DFT results

In experiments on bulk BiSI (Pnma), the smallest direct gap is 1.63 eV (room-temperature photoluminescence peak). A (010)-oriented surface of demicheleite-(I) (bismuth sulfide iodide) (Pnma, orthorhombic) (8.3 Å film) was studied in HSE06@PBE, where its calculated smallest direct gap equals 2.978 eV. Experimentally, Ru (hexagonal close packed, P63/mmc) has a work function of 4.71 eV. Within r²SCAN, fcc ruthenium metal(111) surface (13.2 Å film) is found to have a work function of 4.97 eV. Within MACE-MPA-0 (machine-learned potential), a neutral interstitial H atom in tetragonal AgGa2 (P4/mmm, tetragonal) (24-atom cell, Ga-rich) is found to have a defect formation energy of 0.63 eV. In incorporated on the Si sublattice (site 1 of 2) in tetragonal HfNbSi2O8 (I-4m2, tetragonal) (1 in 6) was studied in GGA-PBE, where its lattice constant a equals 6.618 Å, its lattice constant c equals 6.170 Å, its mean distance from the doped site to its 4 nearest neighbours equals 1.964 Å and its change in volume per atom equals 3.268 %.